Calculated properties

[DFT (r2SCAN)] CsHf3TiN5 in P21/m: volume = 13 Å³/atom
[r²SCAN+rVV10] Mg4ON2 in Fd-3m, No. 227: volume = 12 Å³/atom
[DFT (r2SCAN)] Ge2Ru3O10 in P-421m, No. 113: volume = 10 Å³/atom
[r²SCAN+rVV10] MgTe in P63/mmc, No. 194: volume = 26 Å³/atom [experiment: MgTe (P63mc): volume 33.00 Å³/atom (diffraction)]
[DFT (r2SCAN)] Th2Ir2Pt4Ga in R-3m, No. 166: volume = 19 Å³/atom
[DFT (r2SCAN)] Pd20Sn13 in C2, No. 5: volume = 18 Å³/atom
[hybrid DFT (HSE06)] HfTaO3N in P21/c, No. 14: volume = 11 Å³/atom
[DFT (r2SCAN)] Co16Ir3 in P-3m1: volume = 12 Å³/atom
[DFT (r2SCAN)] Pd6Cu4Au6B in Im-3m, No. 229: volume = 15 Å³/atom
[DFT (r2SCAN)] MoSn15Ge8Si7Sb in P1, No. 1: volume = 28 Å³/atom
[DFT (r2SCAN)] NdMnTi2O6 in P42/nmc: volume = 11 Å³/atom
[r²SCAN+rVV10] Tl2TiO5 in C2/c, No. 15: volume = 13 Å³/atom
[hybrid DFT (HSE06)] Be2B2O5 in P21, No. 4: volume = 7 Å³/atom
[DFT (LDA)] PtPb in P63/mmc: volume = 21 Å³/atom [experiment: volume 21.49 Å³/atom (diffraction)]
[DFT (r2SCAN)] LaRhC2 in P41: volume = 15 Å³/atom
[DFT (r2SCAN)] BaTa9Nb4Bi2 in P4/nmm, No. 129, spin-unpolarized: volume = 23 Å³/atom